{"compound": "CdHg5Se2Te4", "space_group": "Cm", "system": "at 3 gigapascals", "method": "Stillinger-Weber (force field)", "mean atomic volume [Å³/atom]": 30}
{"compound": "Pt7Pd", "space_group": "Fm-3m", "method": "GGA-PBEsol", "mean atomic volume [Å³/atom]": 15}
{"compound": "Zr4Fe2Pd2Bi3Sb", "space_group": "C2", "method": "r²SCAN", "mean atomic volume [Å³/atom]": 21}
{"compound": "Ni4InGe3", "space_group": "Im-3m", "method": "r2SCAN+rVV10", "mean atomic volume [Å³/atom]": 13}
{"compound": "Nb3Bi", "space_group": "Pm-3n", "method": "SCAN+rVV10", "mean atomic volume [Å³/atom]": 19}
{"compound": "Ta2Nb", "space_group": "C2/m", "method": "GGA-PBEsol", "mean atomic volume [Å³/atom]": 18}
{"compound": "AlBN2", "space_group": "P-4m2", "system": "at 2.5 gigapascals", "method": "r²SCAN", "mean atomic volume [Å³/atom]": 8}
{"compound": "BiSb3Te6", "space_group": "Cm", "method": "r2SCAN+D3(BJ)", "mean atomic volume [Å³/atom]": 34}
{"compound": "β-cristobalite silica", "space_group": "I-42d", "system": "uniaxial strain ∥ [110]: +1%", "method": "non-SCC DFTB (tight binding)", "mean atomic volume [Å³/atom]": 14, "observed": "unstrained SiO2 (P3221): volume 12.56 Å³/atom (298 K, diffraction)"}
{"compound": "Ga2AlP2As", "space_group": "I-4m2", "system": "at 4 gigapascals", "method": "WC", "mean atomic volume [Å³/atom]": 21}
{"compound": "3R-NbS2", "space_group": "R3m", "system": "-0.5% biaxial strain in the (0001) plane", "method": "HSE06+D3(BJ)", "mean atomic volume [Å³/atom]": 18}
{"compound": "MgGeSe3", "space_group": "R-3", "method": "SevenNet-0 (machine-learned potential)", "mean atomic volume [Å³/atom]": 23}